Computed values

InTe (space group #12)
functional: r2SCAN+D3(BJ)
volume: 36.1 Å³/atom
measured: InTe (Fm-3m): volume 29.22 Å³/atom (diffraction)